First-principles data

Compound & Symmetry & System & Method & Remark & Result & lab value \\
\hline
ISeY & Pmmn & - & HSE06+D3 & - & lowest optical phonon at the zone centre (negative if imaginary) 41.11 cm⁻¹ & - \\
Pt$_5$RhY$_2$Zr$_4$ & I4/mmm & - & rev-vdW-DF2 & doubtful: it includes the strain energy of another functional's geometry & formation energy -1.03 eV/atom & - \\
Al$_2$Mg$_2$O$_5$ & Ima2 & - & r2SCAN+D3(BJ) & - & calculated band gap 4.26 eV & - \\
C$_4$CaN$_4$PbS$_4$ & C2 & - & SevenNet-l3i5 (machine-learned potential) & - & lowest optical phonon at the zone centre (negative if imaginary) 36.72 cm⁻¹ & - \\
Al$_2$CaCu$_4$Hf & P-6m2 & - & MACE-MPA-0 (machine-learned potential) & - & formation energy -0.26 eV/atom & - \\
Br$_6$LuRbZn & P312 & - & r2SCAN+D3(BJ)+SOC & - & hole mass (harmonic mean over directions) 1.339 m_e & - \\
MnP-type nickel germanide & - & -2% [001] uniaxial strain & r2SCAN+rVV10 & - & volume 13.0 Å³/atom & unstrained NiGe (Pnma): volume = 13.40 Å³/atom (diffraction) \\
AlInN$_2$ & P3m1 & +1.5% [0001] uniaxial strain, lateral dimensions fixed & DFT (PBEsol) & - & energy relative to the unstrained cell 2.588 meV/atom; uniaxial stress, positive in tension 4.616 GPa & - \\
Ag$_2$AuCl$_6$Rb$_3$ & C2/m & - & r2SCAN meta-GGA & - & formation energy -1.32 eV/atom & - \\
hexagonal magnesium boron nitride & - & under biaxial strain of +1% in the (11-20) plane & DFT (PBEsol) & - & energy relative to the unstrained cell 1.349 meV/atom; mean in-plane stress, positive in tension 1.846 GPa & - \\
Ag$_2$SiSnSr & I4mm & - & HSE06 hybrid DFT & without LO-TO splitting & highest zone-center phonon 288 cm-1 & - \\
Ag$_2$RuZr & P4/mmm & - & AM05 & - & formation energy -0.12 eV/atom & - \\